[r2SCAN+rVV10] Ag2IBr (space group Pmmm): mean atomic volume = 25.8 Å3/atom
[r2SCAN] RbInMo2O8 (space group P-3m1): mean atomic volume = 18.8 Å3/atom; vs observed: volume 18.62 Å³/atom (diffraction)
[r2SCAN] CoO2 (space group C2/m): mean atomic volume = 10.2 Å3/atom; vs observed: CoO2 (Cm): volume 10.12 Å³/atom (diffraction)
[r2SCAN] ZrCo6Ge6 (space group P6/mmm): mean atomic volume = 12.9 Å3/atom; vs observed: volume 13.32 Å³/atom (diffraction)
[r2SCAN] KAgZnF6 (space group R-3m): mean atomic volume = 15.0 Å3/atom
[r2SCAN] SrIn2P2 (space group P6_3/mmc): mean atomic volume = 26.4 Å3/atom; vs observed: volume 25.86 Å³/atom (90 K, diffraction)
[r2SCAN] MgMn3Ni3Ir (space group R-3m): mean atomic volume = 13.1 Å3/atom
[PBE] Rb3LuBr6 (space group P2_1/c): mean atomic volume = 40.7 Å3/atom
[r2SCAN+rVV10] MgCu (space group Pm-3m): mean atomic volume = 15.0 Å3/atom
[PBE] ScAlO3 (space group R-3): mean atomic volume = 10.3 Å3/atom; vs observed: ScAlO3 (Pnma): volume 9.30 Å³/atom (diffraction)
[r2SCAN+U] Li3NiCoO5 (space group P-1): mean atomic volume = 8.0 Å3/atom
[r2SCAN] NaAuS4O14 (space group P2_1/c): mean atomic volume = 14.8 Å3/atom; vs observed: volume 14.28 Å³/atom (153 K, diffraction)
[r2SCAN] Ra2CmNbO6 (space group Fm-3m): mean atomic volume = 16.2 Å3/atom
[r2SCAN+rVV10] ZrNBr (space group P-3m1): mean atomic volume = 19.7 Å3/atom; vs observed: ZrNBr (Pmmn): volume 21.37 Å³/atom (diffraction)
[r2SCAN+U] RbFeSiO4 (space group Pna2_1): mean atomic volume = 16.1 Å3/atom
[r2SCAN] FeNiBe2 (space group P4/mmm): mean atomic volume = 9.1 Å3/atom
[r2SCAN+rVV10] LiPbF3 (space group P6_3): mean atomic volume = 12.2 Å3/atom
[r2SCAN] La3Cd (space group Pm-3m), ISPIN = 1: mean atomic volume = 32.5 Å3/atom
[r2SCAN] CdSiO3 (space group C2/c): mean atomic volume = 12.2 Å3/atom; vs observed: CdSiO3 (P21/c): volume 12.62 Å³/atom (293 K, diffraction)
[r2SCAN] GdAgF4 (space group I4_1/amd): mean atomic volume = 14.6 Å3/atom
[optB86b-vdW] KIrAs (space group P4/nmm): mean atomic volume = 27.4 Å3/atom
[r2SCAN+rVV10] Ti2TaMo (space group F-43m): mean atomic volume = 16.7 Å3/atom
[r2SCAN] ScRu2Si2 (space group Pbcm), no spin: mean atomic volume = 14.6 Å3/atom
[PBE] VCl3 (space group Fddd): mean atomic volume = 25.6 Å3/atom; vs observed: VCl3 (R-3): volume 22.62 Å³/atom (diffraction)